First-principles data

* CuGaSeTe (I212121), biaxially strained by +2.4% in the (100) plane, cell otherwise fixed: r2SCAN+rVV10+SOC strain energy 11.42 meV/atom, direction-averaged in-plane stress σ_ip (positive for tension) 2.983 GPa
* Mg4ZnO5 (Immm): DFT (PBEsol) E_form -2.54 eV atom⁻¹
* ordered ZnSe0.4Te0.6 (I-4m2): hybrid DFT (HSE06) computed band gap 1.99 eV
* Pb3Bi2S6 (R-3m): hybrid DFT (HSE06) computed minimum direct band gap 1.150 eV
* W2RuPt (I4/mmm): DFT (r2SCAN) atomic volume 14.9 Å3/atom
* Nb4Al3 (P6/mmm): PET-MAD-S 1.6 (machine-learned potential) atomic volume 16.7 Å3/atom
* ordered ScAl0.5Ga0.5 (P4/mmm): PET-OMAD-S (machine-learned potential) E_form -0.55 eV atom⁻¹
* Mg2FeH6 (Fm-3m), P = 20 GPa: DFT (r2SCAN) atomic volume 6.0 Å3/atom; vs expt.: Mg2FeH6 (Fm-3m) at ambient pressure: volume 7.38 Å³/atom (diffraction)
* Au2ZnSiS4 (Pmn21): DFT (PBEsol) E_form -0.37 eV atom⁻¹
* InP (P63/mmc), P = 2 GPa: hybrid DFT (HSE06) computed band gap 0.00 eV; vs expt.: InP (cubic (-43m), F-43m) at ambient pressure: band gap 1.35 eV
* TiNbCr4 (F-43m): DFT (r2SCAN) atomic volume 13.5 Å3/atom
* SnPb4SeTe4 (C2/m), +1% [001] uniaxial strain: DFT (r2SCAN) strain energy 0.434 meV/atom, uniaxial stress σ (positive in tension) 0.427 GPa